{"compound": "Hf4TiSe10", "space_group": "C2/m", "system": "sheet, 1 layer", "method": "PET-MAD-S 1.6+D3(BJ) (machine-learned potential)", "formation energy [eV per atom]": -1.40}
{"compound": "ZrSe2", "space_group": "No. 164", "method": "DFT (LDA)", "volume [Å³ per atom]": 23.4}
{"compound": "NbZrCN", "space_group": "P4/mmm", "system": "neutral N vacancy, 32-atom cell", "method": "DFT (PBEsol)", "density of states within about 0.4 eV of the Fermi level [states/eV per atom]": 0.373}
{"compound": "CdAs2", "space_group": "No. 98", "system": "neutral Cd vacancy defect, calculated in a cell of 24 atoms", "experiment": "undoped CdAs2 (tetragonal, I4122): band gap = 1.0 eV", "method": "DFT (LDA)", "calculated widest gap near the Fermi level [eV]": 0.426, "calculated gap between filled and empty levels [eV]": 0.000}
{"compound": "ordered Sn0.5Si0.5O2", "space_group": "No. 65", "system": "(010)-oriented surface, 12.9-Å-thick slab", "method": "SevenNet-l3i5 (machine-learned potential)", "surface energy [J/m²]": 1.13}
{"compound": "chalcopyrite CuGaSe2", "experiment": "a = 5.618 Å", "method": "DFT (PBE)", "lattice constant a [Å]": 5.678, "lattice constant c [Å]": 11.27}
{"compound": "RhPt", "space_group": "No. 166", "system": "neutral Pt vacancy defect, calculated in a cell of 32 atoms", "method": "DFT (PBEsol)", "mean outward shift of the defect site's first shell of neighbours [Å]": -0.054, "largest shift of a host atom [Å]": 0.083}
{"compound": "Tl2ZnI2Cl2", "space_group": "No. 4", "method": "SCAN", "remark": "doubtful: it includes the strain energy of another functional's geometry", "energy of mixing from Tl2ZnI4 and Tl2ZnCl4 in the P21 structure [meV/atom]": 4.923}
{"compound": "MgCdF4", "space_group": "P4/mmm", "method": "DFT (PBEsol)", "mean electron effective mass [electron masses]": 0.44}
{"compound": "ScAlO3", "space_group": "R32", "system": "Ti substituting for Sc, 1 in 8", "method": "DFT (PBEsol)", "lattice constant a [Å]": 5.061, "lattice constant c [Å]": 13.51, "mean distance from the doped site to its 6 nearest neighbours [Å]": 2.044, "change in volume per atom [%]": -0.715}
{"compound": "AlBAs2", "space_group": "No. 160", "method": "hybrid DFT (HSE06)", "calculated band gap [eV]": 1.05}
{"compound": "InAlPAs", "space_group": "No. 156", "method": "PET-OMat-S+D3(BJ) (machine-learned potential)", "shear modulus (Hill average) [GPa]": 31.89, "Young's modulus (Hill average) [GPa]": 82.64, "elastic constant C11 [GPa]": 110.9, "elastic constant C12 [GPa]": 50.22, "elastic constant C13 [GPa]": 36.71, "elastic constant C33 [GPa]": 137.8}
{"compound": "wurtzite Si0.5Ge0.5", "space_group": "No. 186", "system": "substitutional As impurity at the Ge site, 25% As substitution", "method": "DFT (PBEsol)", "remark": "doubtful", "net spin moment of the cell [μB]": 0.093, "largest spin moment on one atom [μB]": 0.017}
{"compound": "In5AlN6", "space_group": "No. 157", "system": "(10-10)-oriented surface, 5.2-Å-thick slab", "method": "DFT (PBEsol)", "ionization potential [eV]": 5.07}
{"compound": "PtS2", "space_group": "P-3m1", "system": "sheet, 2 layers", "method": "rev-vdW-DF2", "ionization potential [eV]": 5.79}
{"compound": "ordered CdSe0.5Te0.5", "space_group": "No. 156", "system": "(11-20)-oriented surface, 8.9-Å-thick slab", "method": "HSE06@PBE", "electron affinity [eV]": 3.87}
{"compound": "HfZr3CN3", "space_group": "No. 38", "system": "neutral N-on-C antisite, calculated in a cell of 32 atoms", "method": "DFT (PBE)", "density of states within about 0.4 eV of the Fermi level [states/eV per atom]": 0.279}
{"compound": "ordered Cd0.5Hg0.5S", "space_group": "No. 31", "system": "(110)-oriented surface, 14.6-Å-thick slab", "method": "PBE+D3(BJ)", "ionization potential [eV]": 5.70}
{"compound": "ordered HfSe1.5Te0.5", "space_group": "No. 156", "method": "optB88-vdW", "density of states within about 0.4 eV of the Fermi level [states/eV per atom]": 0.393}
{"compound": "TaNb2C3", "space_group": "I4/mmm", "system": "(001) surface, 13.4 Å film", "method": "DFT (LDA)", "density of states within about 0.2 eV of the Fermi level [states/eV per atom]": 0.320}
{"compound": "Al2CS", "space_group": "No. 160", "system": "neutral S-on-C antisite, 28-atom supercell, referenced to the pure elements", "method": "PBE+D3(BJ)", "remark": "doubtful: it includes the strain energy of another functional's geometry", "formation energy [eV]": -0.94}
{"compound": "WMoSe2Te2", "space_group": "No. 156", "system": "neutral Mo-on-W antisite (site 1 of 2), 36-atom supercell, referenced to the pure elements", "method": "DFT (LDA)", "remark": "doubtful: it includes the strain energy of another functional's geometry", "formation energy [eV]": -0.51}
{"compound": "BiSbSeTe2", "space_group": "No. 12", "method": "hybrid DFT (HSE06)", "calculated band gap [eV]": 0.42}
{"compound": "In2Sn2O6IBr", "space_group": "No. 69", "method": "DFT (PBEsol)", "density [g/cm³]": 6.489, "mean distance to the nearest neighbour [Å]": 2.144, "lattice constant a [Å]": 7.333, "lattice constant b [Å]": 8.136, "lattice constant c [Å]": 13.21, "mean distance from Br to its 4 nearest neighbours [Å]": 2.738}
{"compound": "SrCu2Sb2", "space_group": "P4/nmm", "method": "revTPSS", "density of states within about 0.4 eV of the Fermi level [states/eV per atom]": 0.267}
{"compound": "monoclinic ZrO2", "space_group": "P21/c", "system": "neutral O vacancy (3-fold site), 24-atom cell, Zr-rich", "method": "BLYP", "formation energy [eV]": 0.83}
{"compound": "Mg2ZnO3", "space_group": "Immm", "system": "(001) surface, 13.6 Å film", "method": "DFT (PBEsol)", "calculated band gap [eV]": 1.39}
{"compound": "Sb2STe2", "space_group": "No. 160", "system": "nanosheet, 1L", "method": "r2SCAN+rVV10", "remark": "doubtful", "ionization potential [eV]": 5.87}
{"compound": "ordered PtGe0.5Si0.5", "space_group": "No. 31", "system": "(100)-oriented surface, 3.7-Å-thick slab", "method": "DFT (PBE)", "density of states within about 0.2 eV of the Fermi level [states/eV per atom]": 0.483}
{"compound": "ZrSnS2Se2", "space_group": "No. 6", "method": "DFT (LDA)", "remark": "doubtful: it includes the strain energy of another functional's geometry", "formation energy [eV per atom]": -0.91}
{"compound": "Mo", "space_group": "Im-3m", "method": "DFT (PBEsol)", "density of states within about 0.2 eV of the Fermi level [states/eV per atom]": 0.623, "mean Fermi velocity [10⁵ m/s]": 7.850}
{"compound": "CrF2", "space_group": "P21/c", "system": "(010) surface, 9.3 Å film", "method": "PBE+U", "surface energy [J/m²]": 0.86}